Simulation summary

| Crystal | Symmetry | lab value | Method | Remark | Result |
|---|---|---|---|---|---|
| cubic Pb₃P₂S₈ | P2₁3 | smallest direct gap = 2.6 eV (cubic), band gap = 2.4 eV (cubic acentric Pb3P2S8, powder, 300 K, UV-Vis diffuse reflectance) | HSE06 | - | theoretical minimum direct band gap 3.03 eV; theoretical E_gap with SO coupling 2.55 eV; theoretical minimum vertical band gap in the presence of SOC 2.59 eV |
| Ruddlesden-Popper Sr2ZrO4 | I4/mmm | - | HSE06 | - | theoretical minimum direct band gap 4.95 eV; theoretical E_gap with SO coupling 4.73 eV |
| monoclinic Rb₄K₂Fe₂O₅ | C2/m | - | HSE06 | - | theoretical minimum direct band gap 2.82 eV |
| monoclinic silica (SiO₂) | C2/c | SiO2 (P42/mnm): optical gap = 8.75 eV (single crystal, 290 K, optical absorption threshold); SiO2 (amorphous, fused silica): band gap = 9.0 eV (298 K) | HSE06 | - | theoretical minimum direct band gap 7.49 eV; theoretical E_gap with SO coupling 7.43 eV |
| monoclinic AgMgGaSe₃ | Cm | - | HSE06 | - | theoretical minimum direct band gap 1.36 eV; theoretical E_gap with SO coupling 1.30 eV |
| monoclinic Sr₂Bi₂O₂S₃ | C2/m | - | HSE06 | - | theoretical minimum direct band gap 2.17 eV; theoretical E_gap with SO coupling 1.61 eV; theoretical minimum vertical band gap in the presence of SOC 1.72 eV |
| monoclinic Rb₂KYBr₆ | P2₁/c | - | HSE06 | - | theoretical minimum direct band gap 5.86 eV; theoretical E_gap with SO coupling 5.68 eV; theoretical minimum vertical band gap in the presence of SOC 5.68 eV |
| K3FeO3 | C2/m | - | HSE06 | - | theoretical minimum direct band gap 3.65 eV |
| SrCuCrSe3 | P21/m | - | HSE06 | - | theoretical minimum direct band gap 1.04 eV |
| BiOF | Pnma | BiOF (P4/nmm): band gap = 3.4 eV, band gap = 3.64 eV | HSE06 | - | theoretical minimum direct band gap 4.45 eV; theoretical E_gap with SO coupling 4.12 eV; theoretical minimum vertical band gap in the presence of SOC 4.15 eV |
| monoclinic Cu₃Mn(PO₄)₄ | Pm | - | HSE06 | - | theoretical minimum direct band gap 1.03 eV |
| monoclinic NaIn(SeO₄)₂ | C2/m | - | r2SCAN | - | theoretical minimum direct band gap 3.40 eV |
| monoclinic SrYAgSe₃ | P2₁/m | - | HSE06 | - | theoretical minimum direct band gap 1.76 eV; theoretical E_gap with SO coupling 1.66 eV |
| tetragonal Cs₂SiH₅F | I4mm | - | HSE06 | - | theoretical minimum direct band gap 4.34 eV; theoretical E_gap with SO coupling 4.00 eV |
| trigonal La₃PtGa₅O₁₄ | P321 | - | GW (G0W0 from r2SCAN) | - | theoretical minimum direct band gap 4.78 eV; Z factor at the valence band edge 0.77; quasi-particle pole strength at the conduction band bottom 0.79; theoretical E_gap with SO coupling 4.62 eV; theoretical minimum vertical band gap in the presence of SOC 4.69 eV |
| monoclinic RbMgMnCl₅ | C2/c | - | HSE06 | - | theoretical minimum direct band gap 5.72 eV |
| C16H14CdO7 | P-1 | - | HSE06 | - | theoretical minimum direct band gap 3.74 eV; theoretical E_gap with SO coupling 3.69 eV |
| tetragonal RaAu₂O₄ | I4₁/a | - | HSE06 | - | theoretical minimum direct band gap 3.07 eV; theoretical E_gap with SO coupling 2.98 eV; theoretical minimum vertical band gap in the presence of SOC 2.98 eV |
| orthorhombic ordered SrI₀.₅Cl₁.₅ | Amm2 | - | HSE06 | - | theoretical minimum direct band gap 5.31 eV; theoretical E_gap with SO coupling 5.04 eV; theoretical minimum vertical band gap in the presence of SOC 5.04 eV |
| triclinic C₁₁H₈CdClN₃S | P-1 | - | HSE06 | - | theoretical minimum direct band gap 3.69 eV; theoretical E_gap with SO coupling 3.59 eV |
| monoclinic LiThBr₅ | C2/c | - | HSE06 | - | theoretical minimum direct band gap 4.94 eV; theoretical E_gap with SO coupling 4.84 eV; theoretical minimum vertical band gap in the presence of SOC 4.85 eV |
| rhombohedral SmTbN₂ | R-3m | - | HSE06 | 4f levels left out | theoretical minimum direct band gap 1.01 eV |
| monoclinic TlHfS₂Cl | P2₁/m | - | HSE06 | - | theoretical minimum direct band gap 2.15 eV; theoretical E_gap with SO coupling 2.13 eV; theoretical minimum vertical band gap in the presence of SOC 2.14 eV |
| triclinic C₉H₂₁CuIN₃ | P-1 | - | r2SCAN+rVV10 | - | theoretical minimum direct band gap 3.06 eV; theoretical E_gap with SO coupling 3.01 eV |